Simulation summary

Formula; Space group; System; Functional; Result; lab value
ZnPd6Mg5; Immm; -; r²SCAN; "interband ε_2 at 3 eV 6.0; interband ε_2 at 5 eV 4.4"; -
Sn6NiDy2; Cmmm; -; r²SCAN; ρλ product along the least favorable axis 54.9 ×10⁻¹⁶ Ω m²; -
UAcCa2O6; R3; -; r2SCAN+U; "6d-projected electron count per Ac site in the occupied bands 1.1; occupied Ac 6d band center relative to the valence band maximum -3.23 eV; 5f-projected electron count per Ac site in the occupied bands 0.4; occupied Ac 5f band center relative to the valence band maximum -2.59 eV; 6d-projected electron count per U site in the occupied bands 1.6; occupied U 6d band center relative to the valence band maximum -3.75 eV"; -
Pd3SrSb; Imma; -; r²SCAN; "average Bader volume per Sr atom 20.0 Å3; average Bader volume per Pd atom 22.8 Å3; average Bader volume per Sb atom 25.0 Å3"; -
ZrThF8; P2_1/c; -; HSE06; "calculated minimum vertical gap between the valence and conduction bands 8.30 eV; calculated electronic band gap E_g with SOC included 8.24 eV; calculated smallest direct gap including spin–orbit coupling (SOC) 8.26 eV"; -
MgRuAl; I4mm; -; r²SCAN; "real part of the relative permittivity at 633 nm 3.3; ε_2 at 633 nm 13"; -
ScMg3; Fm-3m; -; r²SCAN; "unscreened free-electron (Drude) plasma energy 4.68 eV; energy of the lowest-lying plasmon 11.36 eV; localized surface plasmon resonance quality factor −ε_1/ε_2 at 633 nm 0.60; percentage of solar radiation absorbed by an opaque slab 37 %; daylight transmittance of a 10 nm film 28 %; interband ε_2 averaged over 800–2500 nm 34"; -
GdS; Fm-3m; Gd-155 Moessbauer spectrometry; r²SCAN; "Gd IS (vs. SmPd3 source) 0.72 mm/s; electric quadrupole interaction parameter eQV_zz for gadolinium -0.20 mm/s; principal EFG component V_zz at the Gd site -0.46 ×10²¹ V/m²; quadrupole asymmetry parameter for gadolinium 0.00"; -
Ni4Hf3Si4; Immm; -; r²SCAN; calculated bandgap 0.00 eV; -
AlAu3Cu2; Cmmm; -; r²SCAN; "average Bader volume per Cu atom 11.1 Å3; average Bader volume per Au atom 20.4 Å3; average Bader volume per Al atom 6.1 Å3"; -
BaSe3; C2/m; -; r2SCAN+rVV10; mean atomic volume 28.9 Å3/atom; BaSe3 (P-421m): volume 28.15 Å³/atom (diffraction)
PrBr3; P6_3/m; -; r2SCAN+rVV10; "⟨q_Bader⟩(Pr) 2.06 e; ⟨q_Bader⟩(Br) -0.69 e"; -